DFT results

At the r²SCAN level, cubic Ba6ZrO8 [Fm-3m] shows a volume of 20.8 Å³ per atom.
According to LDA, orthorhombic BeCu2SiS4 [Aem2] has a volume of 15.8 Å³ per atom.
At the r²SCAN level, triclinic InSe2 [P1] shows a volume of 29.3 Å³ per atom.
According to MS-PBEl, cubic CsRbV2N4 [F-43m] has a volume of 18.3 Å³ per atom.
At the HSE06+D3 level, rhombohedral CS14 [R-3m] (pressurized to 2 GPa) shows a volume of 23.3 Å³ per atom. In the lab, CS14 (R-3m) at ambient pressure shows a volume of 25.30 Å³/atom (diffraction).
According to r²SCAN, tetragonal CaZnBiSb [I4/mmm] has a volume of 26.9 Å³ per atom.
At the r²SCAN level, Rh3CuAl2 [P3m1] shows a volume of 13.5 Å³ per atom.
At the PET-MAD-S 1.6 (machine-learned potential) level, tetragonal triuranium silicide [I4/mcm] (+2.4% isotropic strain within the (100) plane) shows a volume of 19.3 Å³ per atom. In the lab, unstrained U3Si (I4/mcm) shows a volume of 19.77 Å³/atom (diffraction).
According to PET-MAD-S 1.6 (machine-learned potential), orthorhombic Pb2Pd3O5 [Cmmm] (pressurized to 15 GPa) has a volume of 12.9 Å³ per atom.
According to PBEsol, trigonal RhCo5Ni4 [P3m1] has a volume of 10.8 Å³ per atom.
According to HSE06, tetragonal Pb3Be2S5 [I4/mmm] has a volume of 22.7 Å³ per atom.
At the MACE-MPA-0 (machine-learned potential) level, orthorhombic CsNa2As [Pmmn] shows a volume of 34.0 Å³ per atom.
At the r²SCAN level, tetragonal Ca6Mg2CN [P4/mmm] (pressurized to 1 GPa) shows a volume of 25.7 Å³ per atom.
According to PET-OMAD-S (machine-learned potential), Cs2InSb [P21/m] (+0.5% uniaxial strain along [010]) has a volume of 46.8 Å³ per atom.
At the PBEsol level, tetragonal TiCoNi2 [P4/mmm] shows a volume of 11.2 Å³ per atom.
According to r²SCAN, hexagonal ZrHfGa4 [P6/mmm] has a volume of 17.4 Å³ per atom.